Computed values

[PBE+D3(BJ)] TaSnSe4 in P2/m: lattice constant a = 5.909 Å, lattice constant b = 3.622 Å, lattice constant c = 6.772 Å, density = 7.053 g/cm³, mean distance to the nearest neighbour = 2.620 Å, β of the conventional cell = 91.27 °
[r²SCAN] Li2CdPd in Fm-3m, Sb substituting for Pd, 1 in 8: lattice constant a = 6.267 Å, mean distance from the doped site to its 8 nearest neighbours = 2.766 Å, change in volume per atom = 3.109 %
[GGA-PBEsol] W2CoB2 in Immm: lattice constant a = 3.164 Å, lattice constant b = 4.528 Å, lattice constant c = 7.048 Å, density = 14.74 g/cm³, mean distance to the nearest neighbour = 2.093 Å, shortest distance between two atoms = 1.878 Å; vs observed: a = 3.177, b = 4.564, c = 7.075 Å (diffraction, on the paper's own axes)
[GGA-PBEsol] NiSi3P4 in Fmm2, Ga_Si center (site 2 of 2), under +0.75% of biaxial strain in the (110) plane, 1 in 12: lattice constant a = 7.281 Å, lattice constant b = 7.356 Å, lattice constant c = 10.43 Å, mean distance from the doped site to its 4 nearest neighbours = 2.328 Å, change in volume per atom = 0.212 %
[GGA-PBEsol] Hg2Zn2S3Se in P3m1: lattice constant a = 3.987 Å, lattice constant c = 13.36 Å
[r²SCAN] AgPt3Au2 in C2: lattice constant a = 4.923 Å, lattice constant b = 8.565 Å, lattice constant c = 4.859 Å, β of the conventional cell = 107.6 °
[PBE+D3(BJ)] tantalum diselenide (TaSe2) in P6_3/mmc, Bi_Se center, 1 in 16: lattice constant a = 3.392 Å, lattice constant c = 12.97 Å, mean distance from the doped site to its 3 nearest neighbours = 3.062 Å, change in volume per atom = 0.435 %
[GGA-PBE] K2RuMoO6 in P4/mmm: lattice constant a = 3.928 Å, lattice constant c = 7.875 Å